Crystal & Symmetry & Theory & Shear modulus [GPa] & Young's modulus (Y) [GPa] & experiment \\
\hline
HgAg₂SiTeS₃ & Cm, monoclinic & r²SCAN+rVV10 & 15 & 42 & - \\
MoPuC₂ & Pnma, orthorhombic & DFT-r2SCAN & 126 & 313 & - \\
Ni₁₉Ge₁₂ & C2, monoclinic & DFT-r2SCAN & 62 & 167 & - \\
CuSbAs₂ & I4̄2d, tetragonal & DFT-r2SCAN & 31 & 80 & - \\
Au₂Pd₃Ba & P6/mmm, hexagonal & DFT-r2SCAN & 42 & 111 & - \\
BiTmTe₃ & R3m, rhombohedral & r²SCAN+U+rVV10 & 20 & 49 & - \\
Ru₃Nb₂Ta & Pmma, orthorhombic & DFT-r2SCAN & 91 & 243 & - \\
Cu₃La & R3̄m, rhombohedral & DFT-r2SCAN & 27 & 74 & - \\
SnSb2Te4 & R3m & r²SCAN+rVV10 & 20 & 50 & - \\
GaBa₂Te₄ & P2₁/c, monoclinic & r²SCAN+rVV10 & 13 & 33 & - \\
Pb₂SeS & R3̄m, rhombohedral & r²SCAN+rVV10 & 32 & 80 & - \\
cubic BaZrO3 & Pm-3m & r²SCAN+rVV10 & 103 & 256 & shear modulus = 103 GPa (cubic perovskite), Young's modulus = 240.5 GPa (polycrystal, 96% dense, 298 K) \\
CdBaS₂ & Pnma, orthorhombic & DFT-r2SCAN & 21 & 52 & - \\
Be₃Fe & Pm3̄m, cubic & DFT-r2SCAN & 114 & 275 & - \\
Sc5Te6 & C2/m & DFT-r2SCAN & 35 & 87 & - \\
AlCo₂Y₂ & Immm, orthorhombic & DFT-r2SCAN & 36 & 94 & - \\
HfZrRu2 & Fm-3m & DFT-r2SCAN & 99 & 256 & - \\
CsSbSe₂ & P1̄, triclinic & r²SCAN+rVV10 & 9 & 24 & - \\
SnNiZr half-Heusler & - & r²SCAN+rVV10 & 83 & 207 & shear modulus = 85 GPa (half-Heusler, isotropic polycrystal, printed as c44, RUS), Young's modulus = 214 GPa (half-Heusler, polycrystal, PECS sintered, RUS) \\
W₅N₆ & P6₃/mcm, hexagonal & DFT-r2SCAN & 198 & 496 & - \\
Ti3NbAl2C2 & P3m1 & DFT-r2SCAN & 125 & 297 & - \\
Hg2Ir2O7 & Fd-3m & r²SCAN+rVV10 & 86 & 225 & - \\
SmSI-type HfNCl & - & r²SCAN+rVV10 & 27 & 71 & - \\
CsCl-type ZnAu & - & DFT-r2SCAN & 23 & 65 & - \\
AlBeLa₃S₇ & P6₃, hexagonal & DFT-r2SCAN & 28 & 72 & - \\
MgCl₂O₈ & P2₁/c, monoclinic & r²SCAN+rVV10 & 24 & 60 & - \\
hexagonal TaB₂ & - & DFT-PBEsol & 211 & 520 & shear modulus = 228 GPa (powder), Young's modulus = 551 GPa (powder) \\
TiPrN₂ & R3̄m, rhombohedral & DFT-r2SCAN & 119 & 297 & - \\
YWN2 & Pnma & DFT-r2SCAN & 160 & 394 & - \\
FeMn₃P₄ & Pm, monoclinic & DFT-r2SCAN & 123 & 280 & - \\
CdP₄ & P2₁/c, monoclinic & r²SCAN+rVV10 & 33 & 86 & - \\
NiNbB₃ & Cmcm, orthorhombic & DFT-r2SCAN & 131 & 341 & - \\